YRu2Ga2B (P4/mmm), Au substituting for Ru, 1 in 8; DFT-r2SCAN; density of states N(E) averaged over approximately EF ± 0.4 eV: 0.368 states/eV per atom
AlNi2Nd2 (Immm, orthorhombic), (100) surface, 4.1 Å thick layer; DFT-PBEsol (remark: doubtful); smallest interatomic separation: 2.311 Å
CrTe2I (C2/m, monoclinic), isolated sheet, 1L nanosheet; HSE06+D3(BJ); CBM depth below vacuum: 4.3 eV
Cu2CsCl2I (P2_1/m, monoclinic), (100) surface, 14.1 Å thick layer; PET-OMAD-S+D3(BJ) (machine-learned potential); surface energy σ: 0.3 J/m²
Sn12AuPd6 (R-3, rhombohedral), neutral antisite Au on the Sn sublattice (4-fold site), simulation box of 38 atoms; optB86b-vdW; density of states N(E) averaged over approximately EF ± 0.4 eV: 0.453 states/eV per atom
CdK2O2 (Pbcn, orthorhombic), (010) surface, 9.2 Å thick layer; r2SCAN+D3(BJ)-ATM; VBM depth below vacuum: 3.4 eV
triclinic CaSi2O5, substitutional Ga on the Si site (site 5 of 5), on 1 of 8 sublattice sites; DFT-PBEsol; cell spin magnetic moment: 0.989 Bohr magnetons; maximum spin magnetic moment on a single atom: 0.286 Bohr magnetons
rosiaite-type lead metaantimonate; DFT-HSE06; atomic volume: 15 A^3/atom [experiment: volume 14.54 Å³/atom (diffraction)]